Simulation summary

Compound & Symmetry & Case & Functional & Remark & Result & expt. \\
\hline
Si$_8$V$_3$W & Immm & - & MACE-MPA-0 (machine-learned potential) & - & Voigt–Reuss–Hill shear modulus 132.0 GPa; Hill-averaged Young's modulus 327.3 GPa & - \\
HInO$_2$ & Pmn2$_1$ & under biaxial strain of -3.6% in the (001) plane, other dimensions fixed & GGA-PBE & - & lowest zone-center optical phonon frequency (negative if imaginary) 98.94 cm-1; one-third of the trace of the high-frequency dielectric tensor 4.121; directionally averaged long-wavelength refractive index 2.030 & - \\
4H-Au & P63/mmc & - & GGA-PBEsol & - & crystal density 19.25 g cm⁻³; avg. NN distance r$_{NN}$ 2.876 Å; lattice parameter along the a axis 2.876 Å; lattice parameter c 9.491 Å; average Au-site bond length (12 nearest neighbors) 2.886 Å & Au (fcc, Fm-3m): density = 19.32 g/cm³ (273 K) \\
vacancy-ordered double perovskite Rb2SnCl6 & Fm-3m & - & r²SCAN & - & E$_f$ -1.7 eV/atom & formation enthalpy = -1529 kJ/mol, or -1.761 eV/atom (powder, 298 K, solution calorimetry) \\
ordered NiGe$_{0.5}$Si$_{0.5}$ & Pmm2 & - & WC & - & volume 12 Å³/atom & - \\
ordered Sr$_{0.5}$Ba$_{0.5}$TiO$_3$ & P4/mmm & biaxially strained by -1% in the (001) plane & r2SCAN+D3(BJ) & - & average electron effective mass 0.61 mₑ & - \\
Y2Sc2InN5 & R3m & - & MACE-MPA-0 (machine-learned potential) & - & volume 13 Å³/atom & - \\
ordered SnCdSe$_{1.5}$Te$_{0.5}$ & Pmmm & - & PET-OMat-S (machine-learned potential) & - & E$_f$ -0.4 eV/atom & - \\
C$_5$Ta$_3$VW & R3m & - & PET-OMat-S (machine-learned potential) & - & incompressibility 319 GPa & - \\
F$_6$MgMn$_2$ & P-3m1 & - & GGA-PBE & not the ground state & maximum site-projected spin moment 4.325 μB & - \\
BrFeNiP & - & nanosheet, -0.8% in-plane uniaxial strain perpendicular to the shortest lattice vector & GGA-PBEsol & - & lowest zone-center optical phonon frequency (negative if imaginary) 84.33 cm-1 & - \\
ordered In$_{0.125}$Ga$_{0.875}$Se & P3m1 & biaxially strained by -1.5% in the (0001) plane & PBE+D3(BJ) & - & lattice parameter along the a axis 3.750 Å; lattice parameter c 32.23 Å; crystal density 5.222 g cm⁻³; avg. NN distance r$_{NN}$ 2.478 Å; shortest center-to-vertex distance in the Se coordination polyhedron 2.468 Å; distance from selenium to the furthest atom in its first coordination sphere 2.603 Å & - \\